MnFe₂S₄ (space group #82) by DFT-PBE -> maximum on-site magnetic moment 3.79 Bohr magnetons, magnetization 0.40 T, abs(P(EF)) 16 %
Sr2CrWO6 (space group Fm-3m) by DFT (r2SCAN) -> maximum on-site magnetic moment 2.15 Bohr magnetons, magnetization 0.19 T, abs(P(EF)) 100 %, energy change from FM to the most stable non-FM ordering 234 meV per magnetic atom
CrVO₄ (space group #65) by DFT (r2SCAN) -> maximum on-site magnetic moment 2.08 Bohr magnetons, magnetization 0.61 T, abs(P(EF)) 100 %, energy change from FM to the most stable non-FM ordering 20 meV per magnetic atom; vs expt.: CrVO4 (Cmcm): ordered moment 2.1 μB (powder, for Cr, 4.2 K, low-resolution neutron diffraction)
MnNi2GaH (space group P4/mmm) by DFT (r2SCAN) -> maximum on-site magnetic moment 3.01 Bohr magnetons, magnetization 0.00 T, abs(P(EF)) 0.0 %, energy change from FM to the most stable non-FM ordering -49 meV per magnetic atom
KMn4AsS3 (space group Cmcm) by DFT (r2SCAN) -> maximum on-site magnetic moment 3.89 Bohr magnetons, magnetization 0.00 T, energy change from FM to the most stable non-FM ordering -493 meV per magnetic atom
shandite Co₃Sn₂S₂ by DFT (r2SCAN) -> maximum on-site magnetic moment 0.44 Bohr magnetons, magnetization 0.11 T, abs(P(EF)) 100 %, energy change from FM to the most stable non-FM ordering 4 meV per magnetic atom; vs expt.: ordered moment 0.33 μB (rhombohedral shandite, single crystal, for Co, 10 K, SQUID hysteresis loop), saturation moment per atom 0.124 μB (shandite, single crystal)
UAu₂Bi₂ (space group #164) by DFT (r2SCAN) (remark: the magnetic order is undecided) -> maximum on-site magnetic moment 2.57 Bohr magnetons, magnetization 0.25 T, abs(P(EF)) 21 %, energy change from FM to the most stable non-FM ordering 3 meV per magnetic atom
Gd₂In (space group #194) by r2SCAN+rVV10 -> maximum on-site magnetic moment 7.52 Bohr magnetons, magnetization 2.10 T, abs(P(EF)) 37 %, energy change from FM to the most stable non-FM ordering 7 meV per magnetic atom
Mn(NH₃)Te (space group #11) by r2SCAN+rVV10 -> maximum on-site magnetic moment 3.91 Bohr magnetons, magnetization 0.00 T, energy change from FM to the most stable non-FM ordering -171.5 meV per magnetic atom
Na₅FeS₄ (space group #11) by DFT (r2SCAN) -> maximum on-site magnetic moment 3.67 Bohr magnetons, magnetization 0.00 T, energy change from FM to the most stable non-FM ordering -23 meV per magnetic atom
CuZnF₄ (space group #14) by DFT (r2SCAN) -> maximum on-site magnetic moment 0.77 Bohr magnetons, magnetization 0.00 T, energy change from FM to the most stable non-FM ordering -1 meV per magnetic atom
Li₅Sn (space group #63) by DFT (r2SCAN) -> maximum on-site magnetic moment 0.11 Bohr magnetons, magnetization 0.10 T, abs(P(EF)) 18 %, energy change from FM to the most stable non-FM ordering 14 meV per magnetic atom
Sr4FeO5 (space group C2) by r2SCAN+rVV10 -> maximum on-site magnetic moment 3.29 Bohr magnetons, magnetization 0.00 T, energy change from FM to the most stable non-FM ordering -22 meV per magnetic atom
CePtBi (space group #216) by DFT (r2SCAN) -> maximum on-site magnetic moment 0.93 Bohr magnetons, magnetization 0.00 T, energy change from FM to the most stable non-FM ordering -1 meV per magnetic atom
RaVHO₂ (space group #63) by r2SCAN+U+rVV10 -> maximum on-site magnetic moment 1.33 Bohr magnetons, magnetization 0.00 T, energy change from FM to the most stable non-FM ordering -86 meV per magnetic atom
NaMnF₄ (space group #12) by DFT (r2SCAN) (remark: the magnetic order is undecided) -> maximum on-site magnetic moment 3.21 Bohr magnetons, magnetization 0.60 T, energy change from FM to the most stable non-FM ordering 0.0 meV per magnetic atom; vs expt.: NaMnF4 (P21/c): ordered moment 3.52 μB (for Mn, 4 K, neutron powder diffraction)
NaU₂Cl₆ (space group #147) by r2SCAN+U (remark: the magnetic order is undecided) -> maximum on-site magnetic moment 3.15 Bohr magnetons, magnetization 0.37 T, abs(P(EF)) 100 %, energy change from FM to the most stable non-FM ordering 3 meV per magnetic atom
Na3NiMn2O6 (space group C2) by DFT-PBE -> maximum on-site magnetic moment 3.11 Bohr magnetons, magnetization 0.00 T, energy change from FM to the most stable non-FM ordering -38.7 meV per magnetic atom
Li₇Co₄O₁₂ (space group #5) by r2SCAN+U (remark: the magnetic order is undecided) -> maximum on-site magnetic moment 1.44 Bohr magnetons, magnetization 0.18 T, energy change from FM to the most stable non-FM ordering -3 meV per magnetic atom
BaMn(CO3)2 (space group R-3) by DFT (r2SCAN) -> maximum on-site magnetic moment 4.23 Bohr magnetons, magnetization 0.00 T, energy change from FM to the most stable non-FM ordering -13 meV per magnetic atom
CaLuCuFeO5 (space group Pmmm) by r2SCAN+U -> maximum on-site magnetic moment 3.59 Bohr magnetons, magnetization 0.00 T, energy change from FM to the most stable non-FM ordering -74 meV per magnetic atom
LiMg₂Mn₅Ge₄ (space group #99) by DFT (r2SCAN) -> maximum on-site magnetic moment 4.20 Bohr magnetons, abs(P(EF)) 23 %
FeO(OH) (space group #29) by r2SCAN+rVV10 -> maximum on-site magnetic moment 3.76 Bohr magnetons, magnetization 0.00 T, energy change from FM to the most stable non-FM ordering -255 meV per magnetic atom; vs expt.: FeO(OH) (α (goethite), Pnma): ordered moment 4 μB (for Fe); FeO(OH) (goethite, Pnma): saturation magnetisation 0.0025 T (weak parasitic ferromagnetism, approximate)
FeInGe₂O₇ (space group #5) by r2SCAN+U -> maximum on-site magnetic moment 4.03 Bohr magnetons, magnetization 0.00 T, energy change from FM to the most stable non-FM ordering -9 meV per magnetic atom
Mn₃GaN (space group #221) by DFT (r2SCAN) -> maximum on-site magnetic moment 3.15 Bohr magnetons, magnetization 0.64 T, abs(P(EF)) 14 %, energy change from FM to the most stable non-FM ordering -109 meV per magnetic atom; vs expt.: ordered moment 2.34 μB (cubic, for Mn, 4.2 K)
CsLiMoP₂ (space group #119) by DFT (r2SCAN) -> maximum on-site magnetic moment 0.58 Bohr magnetons, magnetization 0.00 T, abs(P(EF)) 0.0 %, energy change from FM to the most stable non-FM ordering -9 meV per magnetic atom
Ba₂Ge₂VO₇Cl (space group #100) by r2SCAN+U -> maximum on-site magnetic moment 1.50 Bohr magnetons, magnetization 0.00 T, energy change from FM to the most stable non-FM ordering -1.7 meV per magnetic atom
MoTcCl7 (space group C2/m) by r2SCAN+U+rVV10 -> maximum on-site magnetic moment 2.14 Bohr magnetons, magnetization 0.00 T
CsCaFeTe₃ (space group #63) by DFT (r2SCAN) -> maximum on-site magnetic moment 3.53 Bohr magnetons, magnetization 0.00 T, energy change from FM to the most stable non-FM ordering -167 meV per magnetic atom
Gd2PtBi (space group Pm-3m) by DFT (r2SCAN) -> maximum on-site magnetic moment 7.17 Bohr magnetons, magnetization 1.69 T, abs(P(EF)) 35 %, energy change from FM to the most stable non-FM ordering 4 meV per magnetic atom
LaCo₂Ge₂ (space group #139) by DFT-PBE -> maximum on-site magnetic moment 0.45 Bohr magnetons, magnetization 0.00 T, abs(P(EF)) 0.0 %, energy change from FM to the most stable non-FM ordering -1 meV per magnetic atom
Ba₄Cu₃MnO₈ (space group #131) by r2SCAN+U -> maximum on-site magnetic moment 3.52 Bohr magnetons, magnetization 0.00 T, energy change from FM to the most stable non-FM ordering -4 meV per magnetic atom